Computed values

- rutile HfO2 in P42/mnm: HSE06@PBE calculated E_gap 5.8 eV [observed: HfO2 (phase not stated): band gap = 5.8 eV]
- monoclinic ordered Ge0.75Si0.25O2 in C2: MACE-MPA-0 (machine-learned potential) mean atomic volume 16 Å³ per atom
- trigonal Cd2Te3Zn (11-20) surface in P3m1, 9.1 Å thick layer: HSE06@PBE VBM depth below vacuum 5.8 eV
- Li4Ag8ZnGa3 in Pm-3m: SevenNet-0 (machine-learned potential) ΔEf -0.2 eV per atom
- Se in P3121, neutral O interstitial, 27-atom cell: PBE+D3(BJ) maximum atomic displacement in the host lattice 0.475 angstrom
- trigonal CoCl2 (cobaltous chloride) in P-3m1, two-dimensional crystal, 2 ML: rev-vdW-DF2 energy of cleavage 0.2 J m⁻²
- tetragonal ordered Hg0.2Mg0.8Te (100) surface in I-4, 20.4 Å thick layer: SevenNet-0 (machine-learned potential) surface energy 0.4 J m⁻²
- BN in F-43m: MACE-MPA-0+D3(BJ) (machine-learned potential) mean atomic volume 6 Å³ per atom [observed: volume = 5.91 Å³/atom (diffraction)]
- tetragonal Pb2Rh in I4/mcm: r2SCAN a-axis lattice constant 6.730 angstrom, unit-cell parameter c 5.897 angstrom, ρ_calc 12.87 g/cm³, mean NN distance 2.912 angstrom, shortest interatomic distance 2.912 angstrom [observed: a = 6.674 Å (CuAl2 type, X-ray diffraction)]
- monoclinic C4PdPtRb4 in C2/m: PBEsol (remark: doubtful) ε∞ (isotropic average) 6.092, polarization-averaged long-wavelength refractive index 2.468
- Al5P3As2 in R3m: PET-OMAD-S+D3(BJ) (machine-learned potential) modulus of rigidity (Hill average) 39.34 GPa, Young's modulus (Voigt–Reuss–Hill average) 101.6 GPa, elastic constant C11 142.8 GPa, elastic constant C12 55.43 GPa, elastic constant C13 45.42 GPa, elastic constant C33 150.7 GPa
- Cd3S2Se in P3m1, neutral Cd interstitial, 36-atom cell: HSE06 calculated largest eigenvalue gap in the neighborhood of the Fermi level 1.060 eV
- monoclinic IrO8Ru3 in P2/m: LDA a-axis lattice constant 4.422 angstrom, cell parameter along the b axis 3.094 angstrom, unit-cell parameter c 8.856 angstrom, ρ_calc 8.544 g/cm³, mean NN distance 1.918 angstrom, β (conventional cell) 90.03 °
- InAlO3 in R32, neutral Al vacancy, 40-atom cell, from the pure elements: WC (remark: doubtful: it includes the strain energy of another functional's geometry) defect formation enthalpy ΔHf 12.1 eV
- CdI2-type magnesium diiodide, two-dimensional crystal, 2 ML: PBE+D3(BJ) EA 2.7 eV
- trigonal NiS (nickel sulphide) in P-3m1, chlorine-for-sulfur substitution (ClS), 1/18 substitution: PET-MAD-S 1.6 (machine-learned potential) substitution energy 0.2 eV
- SiS2, (110) film, about 10 Å thick, with Se for the outermost S: HSE06@PBE VBM depth below vacuum 7.0 eV
- cubic GaO6Sr2V in Fm-3m, neutral vacant gallium site (Va(Ga)), 40 atoms per supercell: PBEsol mean outward displacement of first-shell atoms from the defect site 0.074 angstrom, maximum atomic displacement in the host lattice 0.094 angstrom
- rhombohedral ordered Hg0.5Zn0.5S in R3m: HSE06@PBE calculated minimum direct energy gap 1.405 eV
- rhombohedral CrTe2Zn (11-20) surface in R-3m, 7.9 Å thick layer: LDA (remark: not the ground state) calculated E_gap 0.0 eV
- rhombohedral AlAs2In4P3 (11-20) surface in R3m, 8.2 Å thick layer: LDA EA 4.2 eV
- rhombohedral BiAs (bismuth arsenide) in R3m, neutral vacant arsenic site (VAs), arsenic-rich, 32 atoms/cell: r2SCAN defect formation enthalpy ΔHf 1.5 eV
- rhombohedral AsBeK4P (11-20) surface in R3m, 11.3 Å thick layer: HSE06 EA 1.9 eV
- 2H-tantalum disulphide, two-dimensional crystal, 5 ML: r2SCAN electron work function 6.1 eV [observed: TaS2 (P63/mmc): work function = 5.6 eV]